DFT results

formula & symmetry & case & functional & remark & computed bandgap [eV] & experiment \\
\hline
orthorhombic ordered In0.8Ga0.2Te0.8Se0.2 & Imm2, no. 44 & - & HSE & - & 0.00 & - \\
MoCo2 intermetallic & - & thin (001)-oriented layer, film thickness ca. 8 Å, {0001} surface in the underlying hexagonal setting, Al substitution at the outermost Co positions & r²SCAN & - & 0.00 & - \\
monoclinic Al2S2Se & C2/m, no. 12 & two-dimensional structure, 1L & HSE06+D3 & - & 3.42 & - \\
rhombohedral SrPtAl2 intermetallic & R-3m, no. 166 & (11-20) surface plane, t_film = 8.6 Å & HSE & - & 0.00 & - \\
Ag2LiPO4 & I-4 & - & r²SCAN & - & 1.52 & - \\
FrLuS2 & - & (11-20) film, about 8 Å thick (on the ordered crystal's own axes), with Cs for the outermost Fr & HISS & - & 3.69 & - \\
CeN & Fm-3m & (110) surface, 3.5 Å film & optPBE-vdW & - & 0.00 & bulk CeN (Fm-3m): band gap = 0 eV (a metal, no gap) \\
tetragonal lithium magnesium bismuth arsenide (Li2Mg2BiAs) & P-4m2, no. 115 & - & GW (G₀W₀@r2SCAN) & - & 1.36 & - \\
(010) double perovskite IrCeSr2O6 surface & - & t_film = 8.8 Å & HSE & doubtful & 0.53 & bulk IrCeSr2O6 (P21/c): band gap = 0.3 eV (activation fit to high-temperature resistivity) \\
RbCdSbBr5Cl & P1 & - & optPBE-vdW & doubtful: it relaxed to a cell whose proportions differ from the given one's by over 8% & 2.94 & - \\
monoclinic calcium palladium germanide (CaPdGe) & P2_1/c, no. 14 & (010) surface plane, t_film = 11.4 Å & SOGGA & - & 0.00 & - \\
(100) orthorhombic Ag2GeSSe2 surface & Cmc2_1, no. 36 & t_film = 12.1 Å & HSE & - & 1.71 & - \\
monoclinic Pd4CuIn intermetallic & C2/m, no. 12 & (110) surface plane, t_film = 10.4 Å & GGA-PBEsol & - & 0.00 & - \\
monoclinic niobium vanadium oxide (Nb2VO6) & C2/m, no. 12 & - & HSE & - & 2.08 & - \\
tetragonal indium oxide (InO) & I4/mmm, no. 139 & - & r²SCAN & - & 1.05 & - \\
monoclinic radium sulfide (RaS2) & C2/c, no. 15 & (010) surface plane, t_film = 4.8 Å & GGA-PBEsol & - & 1.82 & - \\
orthorhombic yttrium indium sulfide (Y3InS) & Cmcm, no. 63 & (100) surface plane, t_film = 5.8 Å & r²SCAN & - & 0.00 & - \\
tetragonal barium hafnium oxide (Ba3Hf2O7) & I4/mmm, no. 139 & - & vdW-DF-cx & - & 3.56 & - \\
(11-20) rhombohedral Hf2PSe surface & R3m, no. 160 & t_film = 5.4 Å & HSE & - & 0.00 & - \\
scotlandite (PbSO3) & - & (010) surface plane, t_film = 8.0 Å & GGA-PBEsol & - & 2.54 & - \\
rhombohedral Ru2RhCoAl4 intermetallic & R3m, no. 160 & (11-20) surface plane, t_film = 4.2 Å & r²SCAN & - & 0.00 & - \\
tetragonal Cr2Pd4AgAu intermetallic & I4/mmm, no. 139 & - & HSE & - & 0.00 & - \\
cubic calcium silver bismuth antimonide (Ca4Ag16Bi3Sb) & P-43m, no. 215 & - & OFR2 & - & 0.00 & - \\
lead tin sulfide (Pb2SnS3) & - & thin (100)-oriented layer, ≈8-Å-thick layer, film plane {110} in the underlying cubic frame, outermost Pb exchanged for Zn & LDA+U & - & 0.62 & - \\
tetragonal TaW2Co12 intermetallic & I4/m, no. 87 & - & GGA-PBEsol & - & 0.00 & - \\
orthorhombic cesium palladium telluride (Cs2PdTe2) & Immm, no. 71 & (100) surface plane, t_film = 6.1 Å & HISS & - & 0.00 & - \\
La3Fe2B2N3 & I4/mmm & (100) surface, 5.5 Å film & LDA & - & 0.00 & - \\
orthorhombic Y2Ni2Ga intermetallic & Immm, no. 71 & (010) surface plane, t_film = 5.3 Å & GGA-PBEsol & - & 0.00 & - \\
monoclinic Zr2HfS3Se3 & Cm, no. 8 & - & LC-ωPBE & - & 6.14 & - \\
tetragonal CaMgLaAg intermetallic & P4mm, no. 99 & (110) surface plane, t_film = 8.0 Å & mBEEF & - & 0.00 & - \\
orthorhombic Sc3Rh intermetallic & Pnma, no. 62 & (010) surface plane, t_film = 4.2 Å & r²SCAN & - & 0.00 & bulk Sc3Rh (phase not stated): band gap = 0 eV (a metal, no gap) \\
monoclinic cadmium tin sulfide (CdSn5S6) & C2/m, no. 12 & - & GGA-PBEsol & - & 0.00 & - \\